Calculated properties

Crystal & Symmetry & Case & Functional & Remark & Result & observed \\
\hline
Mo1 Se3 Te1 W1 & - & two-dimensional (2D) nanosheet, -0.75% in-plane uniaxial strain perpendicular to the shortest lattice vector & r2SCAN meta-GGA & doubtful & ionization potential 5.47 eV & - \\
Al1 As1 O4 & #82 & (001)-plane biaxial strain: -0.8% & DFT (PBE) & - & strain energy 0.224 meV/atom; average in-plane stress (σ$_{xx}$ + σ$_{yy}$)/2 (tensile > 0) -0.267 GPa & - \\
Al1 In2 P3 & #156 & - & DFT (PBEsol) & - & E$_{form}$ -0.31 eV per atom & - \\
GaAlO3 & R32 & +1.5% shear strain between [11-20] and [1-100] & DFT (PBEsol) & doubtful & hole eff. mass (directional harmonic avg.) 1.711 m_e & - \\
Bi1 In1 Se3 & - & two-dimensional (2D) nanosheet, biaxial in-plane strain ε = +1.6% & PBE+D4 & doubtful & ionization potential 6.17 eV & - \\
CrW2NbC4 & Pmm2 & - & WC & - & volume 10.1 Å³ per atom & - \\
Hf4C3N & Cmmm & - & TPSS & - & computed bandgap 0.00 eV & - \\
ordered Zr$_{0.25}$Ti$_{0.75}$O$_{2}$ & #21 & under uniaxial strain of +0.5% in the [010] direction & r²SCANh & - & computed bandgap 3.48 eV & - \\
Gd1 La1 O2 Te1 & #156 & - & MACE-MPA-0 (machine-learned potential) & - & bulk modulus B$_{0}$ 87 GPa & - \\
TiSi2O6 & C222 & +2.4% biaxial strain in the (100) plane & DFT-LDA & - & average electron effective mass 2.57 m_e & - \\
Br2 F2 Ti1 & #65 & (010)-plane biaxial strain: +1% & PBE+D3(BJ) & - & volume 24.9 Å³ per atom & - \\
Li2BaTa2O7 & I4/mmm & -0.75% uniaxial strain along [110] & PBE0@PBE & - & computed bandgap 4.69 eV & - \\
Al2 In4 N1 Sb5 & #156 & - & r2SCAN meta-GGA & - & density of electronic states g(E) within roughly 0.4 eV on either side of the Fermi level 0.121 states/eV per atom & - \\
Mg4 S1 Se2 Te1 & #25 & - & PET-OMAD-S+D3(BJ) (machine-learned potential) & without LO-TO splitting & highest Γ-point phonon frequency 340 cm-1 & - \\
Cd1 O3 Sn1 & #12 & - & HSE06@PBE & - & computed bandgap 2.23 eV & Cd1 O3 Sn1 (Pnma): optical gap = 3.0 eV (at an unstated temperature) \\
SnSiGe2 & P-4m2 & +1.2% uniaxial strain along [001] & r2SCAN meta-GGA & without LO-TO splitting & highest Γ-point phonon frequency 382 cm-1 & - \\
Al & #141 & - & DFT (PBE) & - & mass per unit volume 2.343 g/cm^3; ⟨d$_{NN}$⟩ 2.728 Å; cell length a 5.281 Å; cell parameter along the c axis 2.742 Å; average distance from the Al site to its 6 nearest neighbors 2.733 Å & Al (Fm-3m): density = 2.7 g/cm³ (cast) \\
Ge2 N2 O1 & #36 & (001)-plane biaxial strain: +0.8% & DFT (PBE) & - & strain energy 1.080 meV/atom; average in-plane stress (σ$_{xx}$ + σ$_{yy}$)/2 (tensile > 0) 1.552 GPa & - \\
Al3 As1 Ga3 P5 & #25 & - & PET-MAD-S 1.6 (machine-learned potential) & - & bulk modulus B$_{0}$ 76 GPa & - \\
CaMnP2O7 & P-1 & - & PBE+U & - & magnetic moment per atom 0.46 μ_B/atom & - \\
Ba1 Hf2 O6 Sr1 & #225 & - & MACE-MPA-0 (machine-learned potential) & - & lowest zone-centre optic mode frequency (negative when imaginary) -117.9 cm-1 & - \\
Ge1 Ni4 O7 & #173 & - & r2SCAN meta-GGA & - & magnetic moment per atom 0.00 μ_B/atom & - \\
HfZrNi6 & P-6m2 & +1% uniaxial strain along [11-20] & PET-OMat-S (machine-learned potential) & - & volume 13.0 Å³ per atom & - \\
Ba3 Hf2 O9 Ta1 & #123 & - & SevenNet-l3i5 (machine-learned potential) & - & G$_{H}$ 87.32 GPa; Young's modulus (Voigt–Reuss–Hill average) 222.0 GPa; elastic stiffness constant C$_{11}$ 308.9 GPa; elastic stiffness constant C$_{12}$ 91.32 GPa; elastic stiffness constant C$_{13}$ 89.25 GPa; elastic stiffness constant C$_{33}$ 299.8 GPa & - \\